Task: estimate the r²SCAN+rVV10 result for ordered Sc0.5In0.5N (R3m) (at 10 GPa).
Answer: effective mass of electrons 0.23 m₀

Q: What does hybrid DFT (HSE06) give for PbFBr (P4/nmm)?
A: The calculated bandgap is 3.5 eV.

Q: What does MACE-MPA-0 (machine-learned potential) give for ZrNbC2 (P4/mmm) (1 + 1 superlattice)?
A: The volume per atom is 12 Å3/atom.

Q: What does DFT (LDA) give for hexagonal nickel monotelluride?
A: The volume per atom is 17 Å3/atom.
When NiTe (P63/mmc) is measured, the volume is 18.15 Å³/atom (diffraction).

Q: What does PET-OMAD-S (machine-learned potential) give for ordered Ge0.75Sn0.25 (P-4m2)?
A: The volume per atom is 26 Å3/atom.

Q: What does PET-OMat-S (machine-learned potential) give for InBN2 (P-4m2)?
A: The volume per atom is 10 Å3/atom.

Q: What does PET-OMAD-S (machine-learned potential) give for alpha-elemental bismuth (at 2 GPa)?
A: The elastic stiffness coefficient c44 is 21.93 GPa, the Poisson's ratio (Voigt–Reuss–Hill average) is 0.344, the isotropic aggregate V_P is 2.493 km s⁻¹, the shear sound speed (polycrystalline) is 1.217 km s⁻¹ and the elastic-constant Debye temperature T_D is 127.4 K.
Measurements on Bi (R-3m) at ambient pressure find a Poisson's ratio of 0.33 (isotropic), a longitudinal speed of sound of 2.29 km/s (298 K) and a transverse speed of sound of 1.1 km/s (293 K, isotropic solid). Measurements on Bi (rhombohedral, R-3m) at ambient pressure find a Debye temperature of 120 K (calorimetric). Measurements on Bi (α-As type, R-3m) at ambient pressure find a C44 of 11.5 GPa.

Task: estimate the DFT (r2SCAN) result for L12 ScPd3 (Pm-3m).
Answer: density of states N(E) averaged over approximately E_F ± 0.2 eV 0.617 states/eV per atom and Fermi-surface average of v_F 3.995 10⁵ m/s

Q: What does DFT (PBEsol) give for TiHfCO (P4/mmm) (on the lattice of TiHfCN)?
A: The mean nearest-neighbour distance is 2.200 Å and the mean bond length between the O site and its 6 nearest neighbours is 2.208 Å.

Q: What does DFT (PBEsol) give for zinc-blende AlP (F-43m) (+2.4% uniaxial strain along [001])?
A: The calculated bandgap is 1.4 eV.
Experimentally, unstrained AlP (F-43m) has a band gap of 2.45 eV (300 K).

Task: estimate the HSE06@PBE result for β-sodium azide.
Answer: calculated minimum direct energy gap 5.771 eV

Task: estimate the PET-OMAD-S (machine-learned potential) result for cubic BaF2 (Fm-3m).
Answer: Hill-averaged shear modulus G_H 22.16 GPa, Hill Young's modulus E_H 59.56 GPa, elastic stiffness coefficient c11 91.61 GPa, elastic stiffness coefficient c12 49.42 GPa, elastic stiffness coefficient c44 22.91 GPa and highest phonon frequency at q = 0 for the cell used in the calculation 307.3 1/cm
In the lab, BaF2 (Fm-3m) shows a shear modulus of 25.2 GPa (295 K, Hill average of single-crystal elastic constants), a Young's modulus of 65.6 GPa (295 K, Hill average of single-crystal elastic constants), a C11 of 90.7 GPa (frankdicksonite, single crystal, 298 K), a C12 of 41.57 GPa (single crystal, 298 K) and a C44 of 25.68 GPa (single crystal, 298 K).

Task: estimate the rigid-ion Morse (force field) result for rutile germanium(IV) oxide (P42/mnm) (+1% biaxial strain in the (001) plane, other dimensions held).
Answer: strain energy per atom 3.495 meV/atom and average in-plane stress (σ_xx + σ_yy)/2 (tensile > 0) 5.751 GPa

Q: What does GFN1-xTB (tight binding) give for wurtzite boron monophosphide (P63mc) (+2.4% biaxial strain in the (11-20) plane)?
A: The volume per atom is 12 Å3/atom.
Experiment gives unstrained BP (F-43m) a volume of 11.68 Å³/atom (diffraction).

Task: estimate the DFT (LDA) result for ordered Mg0.5Zn0.5Se (P3m1) (-1% biaxial strain in the (0001) plane).
Answer: effective mass of electrons 0.13 m₀

Task: estimate the DFT (PBEsol) result for KCdSb (P4/nmm).
Answer: volume per atom 31 Å3/atom